[HSE06@PBE] SnSi5C6 (Cm, no. 8), -1.2% biaxial strain in the (001) plane: computed band gap = 1.62 eV
[LDA] Ta2PdS6, sheet: density of states within about 0.2 eV of the Fermi level = 0.146 states/eV per atom
[PBEsol] hexagonal LiO, +1% uniaxial strain along [11-20], other dimensions held (remark: without LO-TO splitting): top optical phonon = 829 cm-1; vs expt.: unstrained LiO (P63/mmc): highest zone-centre phonon = 790 cm⁻¹ (powder, Raman)
[PBE] NaYF4 (R-3m, no. 166) (remark: doubtful): hole mass (harmonic mean over directions) = 2.265 m_e